- boron nitride (No. 42), freestanding sheet, 3 layers thick: DFT-r2SCAN calculated minimum direct energy gap 4.805 eV; vs expt.: BN (hexagonal (h-BN), P63/mmc): smallest direct gap 6.4 eV (film, 300 K, photocurrent spectroscopy)
- TiHf3O8 (No. 21), point defect V_{O} (q = 0) (site 2 of 3), 36-atom supercell, elemental reference states: MACE-MPA-0+D3(BJ) (machine-learned potential) defect formation energy 6.2 eV
- (001) α-cristobalite silica surface, 5.3-Å-thick slab: DFT (LDA) calculated minimum direct energy gap 3.414 eV; vs expt.: bulk SiO2 (P42/mnm): optical gap 8.75 eV (single crystal, 290 K, optical absorption threshold)
- Ga2Al3As3Sb2 (R3m), (11-20) surface, 8.3 Å film: DFT-PBEsol E_surf 0.6 J/m²
- yttrium niobate (No. 4): DFT-PBEsol orientationally averaged effective hole mass (harmonic average) 1.944 m0
- Al2CuCo (No. 123), point defect Cd_{Al}, substitution level 1/16: optB88-vdW (remark: doubtful: it includes the strain energy of another functional's geometry) substitution energy E_sub 1.4 eV
- (110) cubic mercury telluride surface (No. 216), 11.5-Å-thick slab: DFT-PBE ionization potential 4.5 eV; vs expt.: HgTe (F-43m): ionisation energy 5.5 eV (photoelectric threshold)
- Ni2HfSi2 (No. 139): DFT-r2SCAN average volume per atom 13 Å3/atom